Crystal & Symmetry & System & Functional & Result & experimental value \\
\hline
zircon-type ScVO$_4$ & I4$_1$/amd & Sb on the Sc site ($\mathrm{Sb_{Sc}}$), 1 in every 6 substituted & PBE0 & computed widest band gap in the vicinity of the Fermi level 3.381 eV; computed energy gap between occupied and unoccupied states 3.381 eV & undoped ScVO4 (I41/amd): optical gap 3.49 eV (77 K, lowest band of the luminescence excitation spectrum) \\
monoclinic La$_2$Ti$_2$SiO$_9$ & C2/m & Sn on the Ti site (SnTi) (site 1 of 2), 1 in every 4 substituted & PBE0-1/3 & computed widest band gap in the vicinity of the Fermi level 6.324 eV; computed energy gap between occupied and unoccupied states 6.324 eV & - \\
orthorhombic CaScCuS$_2$Te & Cmcm & neutral Te on the S site (TeS), 36-atom supercell & HSE06 hybrid DFT & computed widest band gap in the vicinity of the Fermi level 0.852 eV; computed energy gap between occupied and unoccupied states 0.852 eV & - \\
X1-Gd$_2$SiO$_5$ & - & - & HISS & computed widest band gap in the vicinity of the Fermi level 7.197 eV; computed energy gap between occupied and unoccupied states 7.197 eV; largest on-site spin moment 6.933 Bohr magnetons & band gap 5.95 eV (monoclinic, single crystal) \\